Calculated properties

Task: estimate the GGA-PBE result for cubic tetranickel nitride.
Answer: volume 10 Å³/atom

Task: estimate the r2SCAN meta-GGA result for Sn2CdZnO4 (Cm, No. 8).
Answer: volume 18 Å³/atom

Task: estimate the MEAM (force field) result for wurtzite aluminium nitride (ε_biax = +1% in the (0001) plane).
Answer: volume 11 Å³/atom
Measurements on unstrained AlN (P63mc) find a volume of 10.43 Å³/atom (diffraction).

Q: What does DFT-LDA give for Sc2CN (P4/mmm)?
A: The volume is 11 Å³/atom.

Q: What does GGA-PBE give for KRbMn2O3 (R-3m) (at 3 GPa)?
A: The volume is 21 Å³/atom.

Q: What does GGA-PBE give for Pt3Cu (Pmmm, No. 47) (P = 7.5 GPa)?
A: The volume is 14 Å³/atom.

Q: What does r2SCAN meta-GGA give for K6SbPTe8 (Amm2, No. 38)?
A: The volume is 39 Å³/atom.

Task: estimate the r2SCAN meta-GGA result for c-elemental silicon.
Answer: volume 20 Å³/atom
In experiments on it, the volume is 20.02 Å³/atom (300 K, diffraction).